DFT results

trigonal Nb2CuCS2 [P3m1], -1% (11-20) biaxial strain | PBEsol (remark: without LO-TO splitting) | ω_max(Γ) 657 cm-1
monoclinic Cu2CdSiS2Te2 [C2], +1% axial strain in the [001] direction | PET-OMat-S (machine-learned potential) (remark: without LO-TO splitting) | ω_max(Γ) 439 cm-1
La6Zn4AlIn [I4/mmm] | SevenNet-l3i5 (machine-learned potential) (remark: without LO-TO splitting) | ω_max(Γ) 180 cm-1
rhombohedral cadmium beryllium zinc sulfide (CdBeZn2S4) [R3m] | r²SCAN (remark: without LO-TO splitting) | ω_max(Γ) 600 cm-1
rhombohedral CsScSTe [R3m] | PET-OMat-S (machine-learned potential) (remark: without LO-TO splitting) | ω_max(Γ) 267 cm-1
orthorhombic Ca2Mg2AsS2Cl [Imm2] | PET-MAD-S 1.6 (machine-learned potential) (remark: without LO-TO splitting) | ω_max(Γ) 319 cm-1
orthorhombic strontium lead hafnium oxide (SrPbHf2O6) [Imm2], +1% axial strain in the [001] direction | r²SCAN (remark: without LO-TO splitting) | ω_max(Γ) 806 cm-1
rhombohedral Ir [R-3m] | HSE06 (remark: without LO-TO splitting) | ω_max(Γ) 197 cm-1
tetragonal indium gallium fluoride (In2GaF5) [I4mm], +2% axial strain in the [110] direction | r2SCAN+rVV10 (remark: without LO-TO splitting) | ω_max(Γ) 590 cm-1
cubic Si [Ia-3], +1.5% axial strain in the [001] direction | PBEsol (remark: doubtful: differences from other cells or methods may come from unequal k-meshes, smearings or other settings; without LO-TO splitting) | ω_max(Γ) 455 cm-1; vs experiment: unstrained Si (Fd-3m): highest zone-centre phonon 520 cm⁻¹ (Raman scattering)
Zn2ScPd2 [C2/m], on the lattice of Mg2ScPd2 | PBEsol (remark: without LO-TO splitting) | ω_max(Γ) 185 cm-1
MnP-type NiSi [Pnma] | r²SCAN (remark: without LO-TO splitting) | ω_max(Γ) 414 cm-1; vs experiment: NiSi (Pnma): highest zone-centre phonon 398 cm⁻¹ (film, Raman scattering at room temperature)
IrRhZnAl [F-43m], -2.4% biaxial strain in the (110) plane, other dimensions held | PBEsol (remark: without LO-TO splitting) | ω_max(Γ) 360 cm-1
tetragonal intermetallic ScCo3Al2 [P4/mmm] | r²SCAN (remark: without LO-TO splitting) | ω_max(Γ) 403 cm-1
rhombohedral magnesium zinc selenide (MgZn3Se4) [R3m] | PBEsol (remark: without LO-TO splitting) | ω_max(Γ) 317 cm-1
tetragonal intermetallic RePt8 [I4/mmm] | MACE-MPA-0 (machine-learned potential) (remark: without LO-TO splitting) | ω_max(Γ) 165 cm-1
orthorhombic tantalum tungsten molybdenum carbide (Ta2WMoC4) [Amm2] | PET-OMat-S (machine-learned potential) (remark: without LO-TO splitting) | ω_max(Γ) 659 cm-1
hexagonal BI3 [P6_3/m], at p = 6 GPa | rVV10 (remark: without LO-TO splitting) | ω_max(Γ) 683 cm-1
rhombohedral magnesium lanthanum hafnium oxide (MgLa2HfO6) [R3] | MACE-MPA-0 (machine-learned potential) (remark: without LO-TO splitting) | ω_max(Γ) 679 cm-1
AuPbBi [F-43m] | rev-vdW-DF2 (remark: without LO-TO splitting) | ω_max(Γ) 79 cm-1
D022 TiAl3 | MACE-MPA-0 (machine-learned potential) (remark: without LO-TO splitting) | ω_max(Γ) 335 cm-1
triclinic indium aluminum gallium sulfide (In2AlGaS6) [P1], lattice parameters set to In2AlGaSe6 values | PBEsol (remark: without LO-TO splitting) | ω_max(Γ) 465 cm-1
monoclinic Rb6H4IBr [C2/m] | r²SCAN (remark: without LO-TO splitting) | ω_max(Γ) 665 cm-1
BaPdPbSi2 [I4mm] | HSE06 (remark: without LO-TO splitting) | ω_max(Γ) 261 cm-1
NaRbBi2S4 [C2] | PBEsol (remark: without LO-TO splitting) | ω_max(Γ) 263 cm-1
CuZnHgBTe4 [I-4] | PBEsol (remark: without LO-TO splitting) | ω_max(Γ) 526 cm-1
cubic nickel aluminum germanide (NiAlGe) [F-43m], at p = 8 GPa | HSE06 (remark: without LO-TO splitting) | ω_max(Γ) 321 cm-1
monoclinic strontium oxide (SrO2) [C2/c], -0.75% (001) biaxial strain | r²SCAN (remark: without LO-TO splitting) | ω_max(Γ) 896 cm-1; vs experiment: unstrained SrO2 (I4/mmm): highest zone-centre phonon 865 cm⁻¹ (powder, Raman)
CsNbOBrCl3 [P1], on the lattice of CsVOBrCl3 | r²SCAN (remark: without LO-TO splitting) | ω_max(Γ) 964 cm-1
tetragonal intermetallic RhCuAl4 [P4/mcc] | PET-MAD-S 1.6 (machine-learned potential) (remark: without LO-TO splitting) | ω_max(Γ) 378 cm-1
Hg3Zn4Te7 [I-4m2] | PET-OMAD-S (machine-learned potential) (remark: without LO-TO splitting) | ω_max(Γ) 188 cm-1
Al2SiTe [I-42d] | r²SCAN (remark: without LO-TO splitting) | ω_max(Γ) 471 cm-1